Measurements on PdHg (P4/mmm) find a formation enthalpy of -11.3 kcal/mol. potarite (PdHg) was studied in PBEsol (remark: doubtful: it includes the strain energy of another functional's geometry), where its E_f equals -0.25 eV/atom.
Experimentally, SiSe2 (Ibam) has a formation enthalpy of -180 kJ/mol (298 K, thermochemical tables). Within MACE-MPA-0 (machine-learned potential), silicon diselenide (SiSe₂) (P3₁21, No. 152) is found to have an E_f of -0.32 eV/atom.
vanadium molybdenum nitride (VMoN₂) (P3m1, No. 156) was studied in PET-OMat-S (machine-learned potential), where its E_f equals -0.83 eV/atom.
Within LAK, Pt6LiPd3 (Pm) (remark: doubtful: it includes the strain energy of another functional's geometry) is found to have an E_f of -0.12 eV/atom.